{"compound": "defect chalcopyrite CdAl2Te4", "space_group": "I-4", "method": "DFT-LDA", "mean atomic volume [A^3/atom]": 31.0}
{"compound": "trigonal O8 Ti1 W2", "space_group": "P-3m1", "method": "MACE-MPA-0+D3(BJ) (machine-learned potential)", "mean atomic volume [A^3/atom]": 16.4}
{"compound": "scheelite strontium tungsten oxide", "system": "ε_biax = -3.6% in the (110) plane", "method": "PET-OMAD-S (machine-learned potential)", "mean atomic volume [A^3/atom]": 13.8}
{"compound": "Fe3CoPtNi", "space_group": "P4mm", "method": "GGA-PBEsol", "mean atomic volume [A^3/atom]": 11.9}
{"compound": "cubic Ge1 Hf1 O3", "space_group": "Pm-3m", "method": "r2SCAN meta-GGA", "mean atomic volume [A^3/atom]": 13.4}
{"compound": "rhombohedral scandium orthoaluminate (ScAlO₃)", "space_group": "R-3", "method": "AM05", "mean atomic volume [A^3/atom]": 9.8, "experiment": "ScAlO3 (Pnma): volume = 9.30 Å³/atom (diffraction)"}
{"compound": "orthorhombic C1 Mo1 N1 Ti3", "space_group": "Amm2", "method": "GGA-PBEsol", "mean atomic volume [A^3/atom]": 12.3}
{"compound": "monoclinic tetrafluorogermane (GeF₄)", "space_group": "C2/c", "method": "PET-OMAD-S+D3(BJ) (machine-learned potential)", "mean atomic volume [A^3/atom]": 15.0, "experiment": "GeF4 (I-43m): volume = 16.50 Å³/atom (diffraction)"}
{"compound": "tetragonal As3 Rb1 Zn4", "space_group": "P4/mmm", "system": "ε_biax = +1% in the (001) plane", "method": "MACE-MPA-0 (machine-learned potential)", "mean atomic volume [A^3/atom]": 23.7, "experiment": "unstrained As3 Rb1 Zn4 (P4/mmm): volume = 22.52 Å³/atom (200 K, diffraction)"}
{"compound": "NbW3Mo", "space_group": "Fmm2", "system": "at 4 GPa", "method": "PET-OMat-S (machine-learned potential)", "mean atomic volume [A^3/atom]": 16.2}
{"compound": "tetragonal Ba2 Pb1 Se4", "space_group": "I4/mmm", "method": "r2SCAN meta-GGA", "mean atomic volume [A^3/atom]": 34.1}
{"compound": "Rb3RhO4", "space_group": "I4/mmm", "method": "GGA-PBEsol", "mean atomic volume [A^3/atom]": 19.2}
{"compound": "ScAgV2O7", "space_group": "C2", "method": "GGA-PBEsol", "mean atomic volume [A^3/atom]": 13.5}
{"compound": "HfTiSnS6", "space_group": "R-3", "system": "R-3 order with 0% unlike pairs", "method": "rev-vdW-DF2", "mean atomic volume [A^3/atom]": 21.8}
{"compound": "orthorhombic Co5 Ta3", "space_group": "Cmmm", "system": "uniaxial [010] strain of -3.6%", "method": "PET-OMat-S (machine-learned potential)", "mean atomic volume [A^3/atom]": 13.1}
{"compound": "monoclinic ordered Mg₀.₁₂₅Zn₀.₈₇₅O", "space_group": "Cm", "system": "ε_biax = -1.6% in the (100) plane", "method": "PET-OMAD-S+D3(BJ) (machine-learned potential)", "mean atomic volume [A^3/atom]": 11.5}
{"compound": "TiCu4Cd", "space_group": "F-43m", "method": "r2SCAN-L", "mean atomic volume [A^3/atom]": 13.8}
{"compound": "hexagonal stannous sulfide (SnS)", "space_group": "P6₃mc", "method": "GGA-PBEsol", "mean atomic volume [A^3/atom]": 29.5, "experiment": "SnS (Pnma): volume = 24.54 Å³/atom (diffraction)"}
{"compound": "hexagonal B4 C4 La1", "space_group": "P-6m2", "system": "ε_biax = -1.2% in the (0001) plane", "method": "r2SCAN meta-GGA", "mean atomic volume [A^3/atom]": 12.7}
{"compound": "orthorhombic strontium indium oxide (SrIn₂O₄)", "space_group": "Ama2", "system": "ε_biax = -0.75% in the (001) plane", "method": "GGA-PBEsol", "mean atomic volume [A^3/atom]": 17.1, "experiment": "unstrained SrIn2O4 (Pnma): volume = 13.10 Å³/atom (diffraction)"}
{"compound": "In2B2As3Bi", "space_group": "Fmm2", "method": "GGA-PBEsol", "mean atomic volume [A^3/atom]": 21.9}
{"compound": "triclinic C₅H₆N₂O₅", "space_group": "P-1", "system": "at 2 GPa", "method": "HSE06+D3(BJ)", "mean atomic volume [A^3/atom]": 8.4, "experiment": "C5H6N2O5 (P-1) at ambient pressure: volume = 9.51 Å³/atom (298 K, diffraction)"}
{"compound": "monoclinic Cl1 Co1 Se1", "space_group": "C2/m", "method": "DFT-LDA", "mean atomic volume [A^3/atom]": 17.4}
{"compound": "cubic Co1 Eu1 Zn3", "space_group": "Pm-3m", "system": "at 15 GPa", "method": "MACE-MPA-0 (machine-learned potential)", "mean atomic volume [A^3/atom]": 17.0}